ScAlP2 (P3m1, #156)
functional: DFT (PBEsol)
volume: 22.9 Å³/atom

GaAl2N3 (Cm, #8)
functional: PBEsol+D3
computed maximum bandgap in the neighbourhood of the Fermi energy: 3.403 eV
computed E_gap (HOMO-LUMO): 3.403 eV
measured: GaAl2N3 (alloy, P63mc): band gap = 4.87 eV (film, optical transmittance and reflectance)

rocksalt barium sulfide (110) (Fm-3m, #225), 11.4-Å-thick slab
functional: DFT (PBE)
avg. NN distance rNN: 3.113 Å
extent of the slab's atomic coordinates along the surface normal: 8.893 Å
shortest interatomic distance d_min: 3.076 Å

TaVO5 (010) (P2_1/m, #11), 7.4-Å-thick slab
functional: DFT (PBEsol)
ionization potential (IP): 6.63 eV

Ba3Ti2SnO9 (Cmm2, #35), N_O center (next to 2 Sn), N doping level: 5.56%
functional: DFT (PBEsol)
total magnetization of the cell: 1 μB
largest on-site spin moment: 0.503 μB

GaAlS3 (C2/m, #12)
functional: HSE06@PBE
computed minimum direct energy gap: 2.330 eV

Ga5PAs2Sb2 (R3m), (11-20) surface, 8.2 Å film
functional: DFT (PBEsol)
ionization potential (IP): 4.83 eV

WMo3SeTe7 (Pm, #6), two-dimensional (2D) nanosheet, layer number N = 1
functional: PBE+D3(BJ)
avg. NN distance rNN: 2.704 Å
vertical distance between the top and bottom atoms: 10.61 Å
lattice constant a: 3.429 Å
lattice parameter b: 6.226 Å

ordered CdSe0.5Te0.5 (R3m, #160)
functional: DFT (PBEsol)
lattice constant a: 4.450 Å
c lattice constant: 21.80 Å

thallium indium disulfide-III (P6_3/mmc, #194)
functional: DFT (PBEsol)
lattice constant a: 3.826 Å
c lattice constant: 14.64 Å
volumetric mass density: 6.860 g/cm^3
avg. NN distance rNN: 2.761 Å
shortest interatomic distance d_min: 2.637 Å
measured: a = 3.81, c = 14.91 Å (diffraction)

CoNiAl2 (110) (P4/mmm, #123), 4.0-Å-thick slab
functional: DFT (PBEsol)
work function: 4.82 eV

ordered ZnS0.5Se0.5 (11-20) (P3m1, #156), 3.9-Å-thick slab
functional: DFT (PBEsol)
surface formation energy: 0.35 J/m²

SrAlGe (P-6m2), (11-20) surface, 10.7 Å film
functional: r2SCAN+SOC
surface formation energy: 0.86 J/m²

α-cristobalite silica (001) (P4_12_12, #92), 10.6-Å-thick slab
functional: DFT-LDA
remark: doubtful: it includes the strain energy of another functional's geometry
surface formation energy: 2.14 J/m²
measured: SiO2 (amorphous): mean surface energy = 0.259 J/m² (296 K, surface enthalpy, dried precipitated silica gel, heat of solution calorimetry)

NaYS2 (R-3m)
functional: DFT (r2SCAN)
volume: 22.6 Å³/atom
measured: volume = 22.49 Å³/atom (302 K, diffraction)

HfGeO4 (hafnium germanate) (Cmmm, #65), (100) slab, 6.5-Å-thick slab
functional: optB88-vdW
remark: doubtful: it includes the strain energy of another functional's geometry
surface formation energy: 0.90 J/m²

3R-copper indium oxide, v_In^{0} center, 28-atom supercell, referenced to the pure elements
functional: DFT (PBE)
energy of formation: 5.09 eV

Tl3Zn (Imm2, #44)
functional: DFT (PBEsol)
DOS within ~0.4 eV of EF: 0.441 states/eV per atom
Drude ħω_p (rms average over x, y and z): 6.919 eV
orientationally averaged ρλ figure of merit: 11.29 10⁻¹⁶ Ω m²

Ta3Nb3HgSn (R3, #146)
functional: SevenNet-l3i5 (machine-learned potential)
speed of sound (shear waves, polycrystal): 1.764 km/s
θD from the mean sound velocity: 223.1 K

WMoN2 (P3m1), (11-20) surface, 8.7 Å film
functional: DFT (PBE)
work function: 4.20 eV

TiSe2 (titanium diselenide), Sc_Ti center in a sheet, Sc doping level: 8.33%
functional: DFT (PBEsol)
work function: 5.50 eV

Sc3Al2N5 (C2/m)
functional: DFT (PBE)
formation energy from the elements: -1.50 eV/atom

SiGe5P6, two-dimensional (2D) nanosheet
functional: DFT (PBEsol)
mixing energy relative to isostructural GeP and SiP sheets: 1.792 meV/atom

TaMoS3Se (P3m1, #156), v_Ta^{0} center, 24-site supercell
functional: DFT (r2SCAN)
DOS within ~0.4 eV of EF: 0.191 states/eV per atom

VRuN (I-4m2), (100) surface, 10.1 Å film
functional: DFT (PBE)
avg. NN distance rNN: 2.002 Å
extent of the slab's atomic coordinates along the surface normal: 8.437 Å
shortest interatomic distance d_min: 1.881 Å

BaSrZr2O6 (Fm-3m)
functional: DFT (PBE)
volumetric mass density: 5.616 g/cm^3
avg. NN distance rNN: 2.277 Å
lattice constant a: 8.413 Å
mean Ba–neighbor distance (12 nearest neighbors): 2.974 Å
mean Sr–neighbor distance (12 nearest neighbors): 2.974 Å

MgHfSi2O7 (C2, #5), Cu_Mg center, 1/4 substitution
functional: DFT (PBE)
computed maximum bandgap in the neighbourhood of the Fermi energy: 3.426 eV
computed E_gap (HOMO-LUMO): 0.892 eV

ordered GaSe0.875S0.125 (Cm, #8), two-dimensional (2D) nanosheet, layer number N = 1
functional: PBE+D3(BJ)
remark: doubtful
E_vac − E_CBM: 3.86 eV

δ-Al3Ni2
functional: WC
DOS within ~0.2 eV of EF: 0.266 states/eV per atom

ordered W0.5Mo0.5O3 (Pmn2_1, #31)
functional: DFT (r2SCAN)
computed minimum direct energy gap: 2.650 eV

Bi2Sb2SeS2Te3, sheet
functional: hybrid DFT (HSE06)
E_vac − E_CBM: 4.67 eV

C54 TiSi2 (Fddd), (100) surface, 6.0 Å film
functional: DFT (PBEsol)
DOS within ~0.2 eV of EF: 0.715 states/eV per atom